Calculated properties

When CeIr in P63/mmc, hexagonal is calculated with r2SCAN, the lowest optical phonon at the zone centre (negative if imaginary) is 93.04 cm⁻¹. When AlSnSe3 in P-31m, trigonal is calculated with PBEsol+D3(BJ), the formation energy is -0.47 eV/atom. We ran GLLB-SC on anatase HfO2 in I41/amd, tetragonal (under uniaxial strain of +2% in the [001] direction) and found that its calculated smallest direct gap is 7.932 eV. As measured, unstrained HfO2 (monoclinic, P21/c) has a smallest direct gap of 5.61 eV (powder, 300 K, diffuse reflectance). We ran PBEsol on W3VN4 in P3m1, trigonal and found that its magnetic moment is 0.02 μB/atom. When TaW2ReP4 in C2 is calculated with optB88-vdW, the density of states within about 0.2 eV of the Fermi level is 0.433 states/eV per atom. We ran WC on Ba3La in P4/mmm, tetragonal and found that its calculated band gap is 0.00 eV. We ran GAM on Ca3SbBrCl2 in P4/mmm (remark: doubtful) and found that its birefringence (extraordinary less ordinary index) is -0.056. When MgHg3SeTe2S in Pm is calculated with r2SCAN, the lowest optical phonon at the zone centre (negative if imaginary) is 15.68 cm⁻¹. We ran LDA on ScHfZr2 in P4/mmm, tetragonal and found that its density of states within about 0.2 eV of the Fermi level is 1.413 states/eV per atom and its mean Fermi velocity is 3.491 10⁵ m/s. When AlSc2Ga2N5 in R-3m is calculated with PBEsol, the elastic constant C13 is 94.87 GPa, the elastic constant C33 is 486.6 GPa, the elastic constant C44 is 109.4 GPa, the Poisson's ratio (Hill average) is 0.254, the longitudinal speed of sound in a polycrystal is 8.584 km/s and the transverse speed of sound in a polycrystal is 4.931 km/s. We ran PBEsol on Bi2S3 in P-421c, tetragonal (remark: without LO-TO splitting) and found that its highest zone-center phonon is 304 cm-1. When rock-salt ZrN in Fm-3m (+1.2% uniaxial strain along [001]) is calculated with r2SCAN, the resistivity from phonons at 300 K (in the basal plane) is 14.31 μΩ cm, the resistivity from phonons at 300 K (along c) is 16.71 μΩ cm, the electron-phonon coupling constant λ is 0.864 and the electrons' mean free path at 300 K is 4.598 nm. In experiments on unstrained ZrN (Fm-3m), the resistivity is 14 μΩ cm (298 K) and the electron–phonon coupling constant is 0.6266 (by McMillan's formula). In experiments on unstrained ZrN (fcc, Fm-3m), the resistivity is 21 μΩ cm.